| Compound | Symmetry | measured | Theory | Remark | Result |
|---|---|---|---|---|---|
| monoclinic Ca2NdTaO6 (calcium neodymium tantalum oxide) | Pc, monoclinic | - | HSE06 | 4f levels left out | computed least direct gap 6.07 eV |
| PdSc7W12O48 | P1 | - | HSE06 | - | computed least direct gap 2.51 eV |
| orthorhombic Pr2PtO4 (praseodymium platinum oxide) | Cmce, orthorhombic | - | HSE06 | 4f levels left out | computed least direct gap 2.05 eV; computed band gap with spin-orbit coupling 1.89 eV |
| monoclinic CdAu2SnSe3S | Cm, monoclinic | - | HSE06 | - | computed least direct gap 1.09 eV |
| hexagonal NaSrP (sodium strontium phosphide) | P-62m, hexagonal | - | HSE06 | - | computed least direct gap 2.05 eV |
| cubic KSbO3 | Fd-3m, cubic | - | HSE06 | - | computed least direct gap 3.52 eV |
| trigonal InGaSiTeSe | P3m1, trigonal | - | HSE06 | - | computed least direct gap 1.30 eV; computed band gap with spin-orbit coupling 1.20 eV |
| CuPt-ordered Ga0.5Al0.5As | - | - | HSE06 | - | computed least direct gap 1.77 eV; computed band gap with spin-orbit coupling 1.66 eV |
| orthorhombic Sc2TeSe2 | Immm, orthorhombic | - | HSE06 | - | computed least direct gap 2.06 eV; computed band gap with spin-orbit coupling 1.16 eV |
| rhombohedral Ag2Bi4Te7 (silver bismuth telluride) | R-3m, rhombohedral | - | HSE06 | - | computed least direct gap 0.24 eV; computed band gap with spin-orbit coupling 0.00 eV |
| Zn2TaN3 | Cmc21 | Zn2TaN3 (alloy, P63mc): band gap = 2.4 eV (film, UV-Vis absorption) | r2SCANh | - | computed least direct gap 3.49 eV; computed band gap with spin-orbit coupling 3.39 eV; density 7.79 g/cm³; energy above competing phases -108 meV/atom |
| monoclinic NaIn(SeO4)2 | C2/m, monoclinic | - | HSE06 | - | computed least direct gap 4.66 eV |
| orthorhombic CaCd3O4 (calcium cadmium oxide) | Cmmm, orthorhombic | - | HSE06 | - | computed least direct gap 1.63 eV |
| monoclinic GaAl2N3 (gallium aluminum nitride) | Cm, monoclinic | GaAl2N3 (alloy, P63mc): band gap = 4.87 eV (film, optical transmittance and reflectance) | HSE06 | - | computed least direct gap 4.68 eV; computed band gap with spin-orbit coupling 4.67 eV |
| triclinic Ag2AuBr6 (silver gold bromide) | P-1, triclinic | - | HSE06 | - | computed least direct gap 1.40 eV; computed band gap with spin-orbit coupling 1.36 eV |
| Ba5(BO3)3Cl | C2221 | - | HSE06 | - | computed least direct gap 5.46 eV; computed band gap with spin-orbit coupling 5.35 eV |
| tetragonal ordered Ta0.5Nb0.5O2 | I4_1/a, tetragonal | - | HSE06 | - | computed least direct gap 1.68 eV |
| trigonal ZnGeTeO6 | P312, trigonal | - | HSE06 | - | computed least direct gap 4.11 eV |
| Al17O21N3 | P1 | - | HSE06 | - | computed least direct gap 5.93 eV; density 3.72 g/cm³; energy above competing phases 50 meV/atom |
| hexagonal CaCd4O5 (calcium cadmium oxide) | P-6m2, hexagonal | - | HSE06 | - | computed least direct gap 1.71 eV |
| orthorhombic Sc3InS6 (scandium indium sulfide) | Fdd2, orthorhombic | - | HSE06 | - | computed least direct gap 2.30 eV |
| orthorhombic BaSc2Te4 (barium scandium telluride) | Pnma, orthorhombic | - | HSE06 | - | computed least direct gap 1.04 eV; computed band gap with spin-orbit coupling 0.78 eV |
| orthorhombic Ca2BiO2(PO4) | Cmc2_1, orthorhombic | - | HSE06 | - | computed least direct gap 4.75 eV |
| orthorhombic MgAl2GeN4 | Pmn2_1, orthorhombic | - | HSE06 | - | computed least direct gap 4.87 eV; computed band gap with spin-orbit coupling 4.87 eV; density 3.90 g/cm³; energy above competing phases 6 meV/atom |